## RbNaSnSbBr (space group R3m)
HSE06+D3 results
calculated minimum direct band gap: 1.67 eV
crystallographic density D$_x$: 4.45 g/cm3

## LiFe2Ru6Al3 (space group Immm), (121) surface
r2SCAN results
specific surface energy: 2.5 J/m2

## TaO2Br (space group Im-3)
r2SCAN results
remark: without LO-TO splitting
highest-frequency Γ mode without LO–TO splitting: 953 cm⁻¹

## MnTiO$_4$ (manganese titanium oxide) (space group Cmmm), element: Mn
PBEsol+U+V (U and V by linear response) results
maximum local magnetic moment (PBEsol+U+V): 2.80 μ_B

## inverse spinel magnesium orthostannate (space group Imma)
r2SCAN results
average volume per atom: 12 Å3/atom

## Ta$_5$Sb$_2$As (space group I4/mcm)
r2SCAN+rVV10 results
net spin moment: 0.0 μB/atom

## intermetallic MgNi (space group Pm-3m)
r2SCAN results
crystallographic density D$_x$: 5.02 g/cm3
decomposition energy ΔE$_d$ (compound minus competing phases): 56 meV atom⁻¹
cohesive energy E$_c$: 3.27 eV per atom
DOS at the Fermi level: 0.31 per eV per atom

## LaYO$_2$Te (space group I4mm)
DD-r2SCANH with spin-orbit coupling results
calculated band gap: 2.7 eV

## NaBa$_4$Sc$_2$B$_8$O$_{18}$Cl$_3$ (space group P4$_2$nm)
r2SCAN results
static dielectric constant ε$_0$: 10

## Pt$_3$Cu$_2$ZnH$_2$ (platinum copper zinc hydride) (space group P4/mmm)
r2SCAN results
ΔH$_f$: -0.2 eV per atom

## Sn$_2$SbTe$_2$ (space group R3m)
r2SCAN+rVV10 results
average volume per atom: 32 Å3/atom

## α-P3N5 (space group C2/c)
HSE06 results
calculated band gap: 5.1 eV
measured: P3N5 (amorphous): optical gap 5.1 eV (film, approximate value)

## AgAuAs$_2$Te$_2$ (space group P-1)
r2SCAN+rVV10 results
κ$_L$ along the highest-κ direction at 300 K (r2SCAN, BTE): 3.01 W/(m·K)

## gallium antimonate (GaSbO$_4$) (space group P-42$_1$m), temperature: 300
HSE06 results
c-axis lattice thermal conductivity at 300 K from the Boltzmann transport equation with HSE06: 26.68 W/(m·K)

## orthorhombic SiAs2 (space group Pbam)
r2SCAN+rVV10 results
average volume per atom: 23 Å3/atom
measured: SiAs2 (Pa-3): volume 18.21 Å³/atom (diffraction)

## TiMoB4 (space group Immm)
r2SCAN results
compression modulus: 292 GPa